Calculated properties

## HfFe2Ge in Fm-3m, cubic, neutral Fe vacancy (V_Fe), 32-atom cell, from the pure elements
PET-OMat-S (machine-learned potential) results
formation energy: 0.35 eV

## SrPdP in I4_1md, tetragonal
HSE06 results
computed band gap: 0.00 eV

## Sc3Rh2Ag in P4/mmm, tetragonal, (110)-oriented surface, 4.5 Å film
r2SCAN results
remark: doubtful
density of states within about 0.2 eV of the Fermi level: 0.731 states/eV per atom

## Mo3SeS3Te2 in Cm
r2SCAN+rVV10 results
mean distance from S to its 3 nearest neighbours: 2.421 Å
mean distance from Se to its 3 nearest neighbours: 2.528 Å

## ordered Cs0.5K0.5NaTe in P-3m1, trigonal, (10-10)-oriented surface, 4.6 Å film
PET-OMat-S (machine-learned potential) results
surface energy: 0.39 J/m²

## Sr6S5Se in C2/m, monoclinic, (010)-oriented surface, 19.1 Å film
PBEsol results
electron affinity: 2.16 eV

## InAl2P2As in Cm, monoclinic, (010)-oriented surface, 10.0 Å film
LDA results
ionization energy: 5.64 eV

## ordered Mg0.75Cd1.25Si in P-43m, cubic
SCAN results
volume: 21.2 Å³ per atom

## LaCu2Zn2 in I4/mmm, tetragonal, Co dopant on a Cu site (Co_Cu), 1 in 10
r2SCAN+rVV10 results
density of states within about 0.4 eV of the Fermi level: 0.617 states/eV per atom

## LiRuBi2O6 in P21/c, neutral O vacancy (4-fold site), 40-atom cell
PBEsol results
remark: not the ground state; doubtful: the moment doesn't fit the electron count, so bands are partly filled on this k-mesh
density of states within about 0.4 eV of the Fermi level: 0.364 states/eV per atom
spin polarisation near the Fermi level: -19.71 %
net spin moment of the cell: 9.026 μB
largest spin moment on one atom: 1.322 μB

## ordered InP0.75As0.125Sb0.125 in Pm, monoclinic, neutral In self-interstitial (In_i), 32-atom cell, from the pure elements
PET-OMat-S (machine-learned potential) results
formation energy: 2.37 eV

## CaTl3 in Pm-3m, cubic
r2SCAN results
volume: 28.1 Å³ per atom
experimental value: volume 27.54 Å³/atom (diffraction)

## Ti2Mo3Si3 in Ibam, (010) surface, 9.7 Å film
HSE06 results
work function: 4.65 eV

## Ga3Al2BAs6 in P3m1, Hg substituting for Al (site 1 of 2), 1 in 6
PBEsol results
substitution energy: 1.74 eV

## Ta3WCu4Al4 in Cm, monoclinic, neutral Cu on the Al site (Cu_Al) (next to 2 Al, 4 Cu and 6 Ta), 36-atom cell, from the pure elements
LDA results
remark: doubtful: it includes the strain energy of another functional's geometry
formation energy: 1.12 eV

## NbOBrI2 in C2, monoclinic, neutral Br vacancy (V_Br), 30-atom cell
PBEsol results
net spin moment of the cell: 1 μB

## FeNiAu2 in P4mm, tetragonal
PBEsol results
lattice constant a: 2.760 Å
lattice constant c: 7.377 Å

## corundum-type V2O3, (10-11)-oriented surface, 7.9 Å film
HSE06 results
remark: doubtful: it includes the strain energy of another functional's geometry
surface energy: 2.10 J/m²

## Bi2InSbTe6 in Imm2, orthorhombic
MACE-MPA-0 (machine-learned potential) results
volume: 33.6 Å³ per atom

## Mg9Si5 in P63/m
BEEF-vdW results
formation energy: -0.09 eV per atom

## Cu2CdSnTe4 in I-42m, tetragonal, Mo dopant on a Cu site (Mo_Cu), 1 in 8
PBEsol results
lattice constant a: 6.213 Å
lattice constant c: 12.42 Å
mean distance from the doped site to its 4 nearest neighbours: 2.588 Å
change in volume per atom: 1.762 %

## roterbärite (CuPdBiSe3), (010)-oriented surface, 11.9 Å film
HISS results
computed smallest direct gap: 1.170 eV

## Ru3Ir2Co in P-3m1, (10-10) surface, 9.2 Å film
LDA results
work function: 4.81 eV

## ordered Cd0.4Hg0.6Se0.4Te0.1S0.5 in Pm, monoclinic
HSE06 results
computed band gap: 0.39 eV